We ran r²SCAN+rVV10 on SnBr2 (Pnma) and found that its unit-cell parameter a is 8.574 angstrom, its lattice parameter b is 4.186 angstrom and its c lattice constant is 10.44 angstrom. Experiment gives it a = 8.394, b = 4.237, c = 10.525 Å (X-ray powder diffraction, on the paper's own axes).